Formula, Symmetry, Case, Method, Remark, Result, measured
K2LiCrF6 (potassium lithium chromium fluoride), No. 225, "Ti dopant on a Cr site (Ti(Cr)), 1 in 4", r2SCAN, -, calculated maximum bandgap in the neighbourhood of the Fermi energy 3.294 eV; calculated energy gap between occupied and unoccupied states 0.000 eV, -
MgCdZn2Se4, Pmm2, "neutral Se interstitial, 32-atom cell", LDA+U, -, calculated maximum bandgap in the neighbourhood of the Fermi energy 1.102 eV; calculated energy gap between occupied and unoccupied states 1.102 eV, -
BiCu2LaO2Te2, No. 99, "neutral Te monovacancy (V(Te)) (site 2 of 2), 32-atom cell", HISS, -, calculated maximum bandgap in the neighbourhood of the Fermi energy 0.711 eV; calculated energy gap between occupied and unoccupied states 0.711 eV, -
Bi2O2Se, No. 139, -, r2SCANh, -, calculated maximum bandgap in the neighbourhood of the Fermi energy 1.277 eV; calculated energy gap between occupied and unoccupied states 1.277 eV, -
ordered In0.5Ga0.25Al0.25N, No. 38, -, revPBE0, -, calculated maximum bandgap in the neighbourhood of the Fermi energy 2.518 eV; calculated energy gap between occupied and unoccupied states 2.518 eV, -
Na3ScF6 (sodium scandium fluoride), No. 14, -, HSEsol, -, calculated maximum bandgap in the neighbourhood of the Fermi energy 9.231 eV; calculated energy gap between occupied and unoccupied states 9.231 eV, -
ScAlTa2O8 (scandium aluminum tantalum oxide), No. 10, -, evGW0@r2SCAN, -, calculated maximum bandgap in the neighbourhood of the Fermi energy 4.291 eV; calculated energy gap between occupied and unoccupied states 4.291 eV, -
Y2ZnO4 (yttrium zinc oxide), No. 12, "Ga dopant on a Zn site (Ga(Zn)), 1 in 4", HSE06, -, calculated maximum bandgap in the neighbourhood of the Fermi energy 2.326 eV; calculated energy gap between occupied and unoccupied states 1.091 eV; net spin magnetisation per cell 1 μ_B; max. atomic spin moment ms 0.069 μ_B, -
Na5HCl4, No. 139, -, r2SCAN, -, calculated maximum bandgap in the neighbourhood of the Fermi energy 4.323 eV; calculated energy gap between occupied and unoccupied states 4.323 eV, -
TeSe2, C2, "neutral Se vacancy, 24-atom cell", GW (G0W0@r2SCAN), -, calculated maximum bandgap in the neighbourhood of the Fermi energy 0.868 eV; calculated energy gap between occupied and unoccupied states 0.868 eV, -
monoclinic NbGdO4, -, "Pt dopant on a Nb site (Pt(Nb)), 1 in 4", HSE06, -, calculated maximum bandgap in the neighbourhood of the Fermi energy 1.886 eV; calculated energy gap between occupied and unoccupied states 1.468 eV; net spin magnetisation per cell 29 μ_B; max. atomic spin moment ms 6.942 μ_B, "NbGdO4 (C2/c): optical gap 4.93 eV (from a fit that allows for excitons, at an unstated temperature, by diffuse reflectance, on a powder)"
InBN2, I-42d, "Si substituting for N, 1 in 16", PBEsol, -, calculated maximum bandgap in the neighbourhood of the Fermi energy 0.416 eV; calculated energy gap between occupied and unoccupied states 0.000 eV, -
LiTl2GaF6 (lithium thallium gallium fluoride), No. 164, -, HSE06, -, calculated maximum bandgap in the neighbourhood of the Fermi energy 6.197 eV; calculated energy gap between occupied and unoccupied states 6.197 eV, -
WAlO4 (tungsten aluminum oxide), No. 12, -, r2SCANh, -, calculated maximum bandgap in the neighbourhood of the Fermi energy 2.175 eV; calculated energy gap between occupied and unoccupied states 2.175 eV, -
AuGaTe2 (gold gallium telluride), No. 1, "neutral Te monovacancy (V(Te)) (site 4 of 4), 32-atom cell", PBE0, "doubtful: the k-mesh, or the interpolation on it, may be too coarse", calculated maximum bandgap in the neighbourhood of the Fermi energy 0.999 eV; calculated energy gap between occupied and unoccupied states 0.999 eV, -
La2NiZnO6, C2/m, "neutral H interstitial, 40-atom cell", HSE06, doubtful, calculated maximum bandgap in the neighbourhood of the Fermi energy 1.422 eV, -
HfMnAs2O8, No. 119, -, M05-2X, not the ground state, calculated maximum bandgap in the neighbourhood of the Fermi energy 7.736 eV; calculated energy gap between occupied and unoccupied states 7.736 eV; max. atomic spin moment ms 4.620 μ_B, -
ordered Sn0.5Ge2Si0.5N4, No. 216, "neutral Si-on-Ge antisite defect (Si(Ge)), 28-atom cell", HSE06, -, calculated maximum bandgap in the neighbourhood of the Fermi energy 3.228 eV; calculated energy gap between occupied and unoccupied states 3.228 eV, -
Mg3Cd2ZnS6 (magnesium cadmium zinc sulfide), No. 156, -, DD-RSH-CAM, -, calculated maximum bandgap in the neighbourhood of the Fermi energy 3.591 eV; calculated energy gap between occupied and unoccupied states 3.591 eV, -
MgZrTiO5, Cmc21, -, PBEsol, -, calculated maximum bandgap in the neighbourhood of the Fermi energy 3.337 eV; calculated energy gap between occupied and unoccupied states 3.337 eV, -
CuPN2, No. 122, "In dopant on a Cu site (In(Cu)), 12.5% In", SCAN+rVV10, -, calculated maximum bandgap in the neighbourhood of the Fermi energy 0.786 eV; calculated energy gap between occupied and unoccupied states 0.325 eV, -
AgCuHgSiSe4, I-4, "Ga substituting for Hg, 1 in 4", HSE06, -, calculated maximum bandgap in the neighbourhood of the Fermi energy 0.252 eV; calculated energy gap between occupied and unoccupied states 0.000 eV, -
GeBi4S7, No. 8, "As dopant on a Bi site (As(Bi)) (site 2 of 4), 1 in 12", LDA, -, calculated maximum bandgap in the neighbourhood of the Fermi energy 0.666 eV; calculated energy gap between occupied and unoccupied states 0.666 eV, -
ordered SnPtS3.5Te0.5, No. 8, "neutral Te-on-Sn antisite defect (Te(Sn)) (next to 5 S and 1 Te), 24-atom cell", HSE06, -, calculated maximum bandgap in the neighbourhood of the Fermi energy 0.679 eV; calculated energy gap between occupied and unoccupied states 0.679 eV, -